Computed values

As measured, bulk InSe (P63/mmc) has a band gap of 1.34 eV (12 K, photoluminescence). According to PBE0@PBE, an atomically thin sheet of β-InSe (2 layers) has a calculated smallest direct gap of 2.338 eV.
Experiment gives bulk WS2 (3R, R3m) a smallest direct gap of 2.06 eV (77 K, A exciton transition energy, exciton binding not added). According to HSE03, a sheet of 3R-WS2 in R3m (1 layer) has a calculated smallest direct gap of 2.276 eV.